Calculated properties

Calculations on ordered Hf0.25Ti0.5Zr0.25Si [Pmmm, no. 47] with PET-OMAD-S (machine-learned potential) yield a volume of 15.7 Å³ per atom. Calculations on ordered Sn0.5Ge0.5O2 [Pmn21, no. 31] with GW (G0W0 from PBE) yield a calculated band gap of 2.63 eV. With PET-MAD-S 1.6 (machine-learned potential), we obtain for γ-Ge3N4 [Fd-3m] (-1.5% biaxial strain in the (001) plane) (remark: without LO-TO splitting) a top optical phonon of 869 cm⁻¹. In experiments on unstrained Ge3N4 (Fd-3m), the highest zone-centre phonon is 856 cm⁻¹ (powder, Raman spectroscopy). Calculations on La4MgOS6 [P63mc] with PET-OMat-S (machine-learned potential) (remark: without LO-TO splitting) yield a top optical phonon of 360 cm⁻¹. With PBE, we obtain for intermetallic Os2AuZn4Ga [R-3m, no. 166] a calculated band gap of 0.00 eV. With PBEsol, we obtain for KLaHf2O6 (potassium lanthanum hafnium oxide) [Amm2, no. 38] an energy of formation of -3.31 eV per atom. With PBE, we obtain for Ru2BSb [P21, no. 4] a density of 9.060 g/cm³, a mean distance to the nearest neighbour of 2.263 Å, a lattice constant a of 4.297 Å, a lattice constant b of 5.088 Å, a lattice constant c of 5.612 Å and a β of the conventional cell of 90.73 °. With MACE-MPA-0 (machine-learned potential), we obtain for MgAl2HfO6 [R32] a volume of 9.6 Å³ per atom. With WC, we obtain for a sheet of PbHgSe2 (-0.75% biaxial strain in its plane) a calculated band gap of 0.39 eV. With PBEsol, we obtain for Mg3Al2O6 [R3m] a mean electron mass of 0.34 electron masses. With PBEsol, we obtain for TaNbN2 [P-3m1] (P-3m1 order with 12% unlike pairs) a density of states within about 0.4 eV of the Fermi level of 0.187 states/eV per atom and an energy relative to the P-3m1 order with 25% unlike pairs of 1.424 meV/atom. With optB88-vdW, we obtain for VReS3Se [P3m1, no. 156] (remark: doubtful: it includes the strain energy of another functional's geometry) an energy of formation of -0.66 eV per atom. With PBE+D3, we obtain for rock-salt KCl [Fm-3m] a calculated band gap of 5.05 eV. When it is measured, the band gap is 8.5 eV (NaCl type). With PBE+D3(BJ), we obtain for PbSiAs2 [R3m, no. 160] a density of 5.637 g/cm³, a mean distance to the nearest neighbour of 2.458 Å, a lattice constant a of 3.883 Å, a lattice constant c of 26.07 Å and a mean distance from the Si site to its 4 nearest neighbours of 2.430 Å. With WC, we obtain for a two-dimensional crystal of WSSe (both in-plane lattice constants changed by +1.2%) an energy relative to the unstrained cell of 4.198 meV/atom and a mean in-plane stress, positive in tension of 1.917 N/m. With PBE, we obtain for h-BaTiO3 (under uniaxial strain of -1% in the [0001] direction) a mean electron mass of 0.69 electron masses. When BaTiO3 (P4mm) is measured, the electron mass is 6.5 m_e (n-type). With SevenNet-l3i5 (machine-learned potential), we obtain for K2TaNbO6 [P4/mmm] an energy of formation of -2.55 eV per atom. Calculations on TiSi2C3 [P3m1, no. 156] with rev-vdW-DF2 yield a density of states within about 0.2 eV of the Fermi level of 0.338 states/eV per atom. With GLLB-SC, we obtain for Al4Sb3P [P-43m] (+2% uniaxial strain along [111]) a hole mass (harmonic mean over directions) of 0.241 m_e. With PBE0, we obtain for MgZnTe2 [P-4m2] a calculated smallest direct gap of 3.161 eV. With PBE, we obtain for ZrPbSi2O8 [Pmmm, no. 47] (under 10 GPa) a lattice constant a of 2.994 Å, a lattice constant b of 6.460 Å, a lattice constant c of 6.574 Å, a density of 6.303 g/cm³, a mean distance to the nearest neighbour of 1.887 Å and a shortest distance from Pb to its first shell of neighbours of 2.004 Å. With revTPSS, we obtain for Zn2PBr [P-6m2] a volume of 21.4 Å³ per atom. Calculations on ordered PtIn1.5Ga0.5 [P-4m2, no. 115] with MACE-MPA-0 (machine-learned potential) (remark: without LO-TO splitting) yield a top optical phonon of 165 cm⁻¹. With PET-OMAD-S (machine-learned potential), we obtain for Ti3CN2 [P-3m1] a bulk modulus of 264 GPa. With LDA, we obtain for GaP (gallium phosphide) [F-43m, no. 216] (fixed InP cell) a shear modulus (Hill average) of 37.91 GPa, a Young's modulus (Hill average) of 73.18 GPa, an elastic constant C11 of 67.58 GPa, an elastic constant C12 of 0.42 GPa, an elastic constant C44 of 41.10 GPa and a Poisson's ratio (Hill average) of -0.035. In experiments on unstrained GaP (zincblende, F-43m), the shear modulus is 58 GPa (isotropic polycrystal average), the Young's modulus is 142.9 GPa (isotropic polycrystal average) and the Poisson's ratio is 0.307. Calculations on ordered W0.5Mo0.5SSe [P-6m2, no. 187] with PET-MAD-S 1.6+D3(BJ) (machine-learned potential) yield an elastic constant C44 of 22.76 GPa and a Poisson's ratio (Hill average) of 0.205. Calculations on Al4As3Bi [P3m1] with PBE+D3 yield a volume of 25.4 Å³ per atom. With HSE06@PBE, we obtain for BaS2 (barium sulfide) [C2/c, no. 15] (biaxially strained by +1% in the (001) plane) a calculated smallest direct gap of 2.675 eV. With PBEsol, we obtain for MgCdZnS3 (magnesium cadmium zinc sulfide) [P3m1, no. 156] an elastic constant C13 of 43.80 GPa, an elastic constant C33 of 110.3 GPa, an elastic constant C44 of 17.50 GPa, a Poisson's ratio (Hill average) of 0.352, a longitudinal speed of sound in a polycrystal of 4.983 km/s and a transverse speed of sound in a polycrystal of 2.379 km/s. Calculations on BiNiO3 (bismuth nickel oxide) [R3c, no. 161] with PBEsol yield an energy of formation of -1.07 eV per atom. Calculations on cubic PbVO3 [Pm-3m] (spins ferromagnetic) with revPBE yield a net moment of 0.09 μB per atom. With PBE+D3(BJ), we obtain for ordered MoS1.5Se0.5 [P3m1, no. 156] (under uniaxial strain of -0.5% in the [1-100] direction) a mean transverse strain of 0.091 %.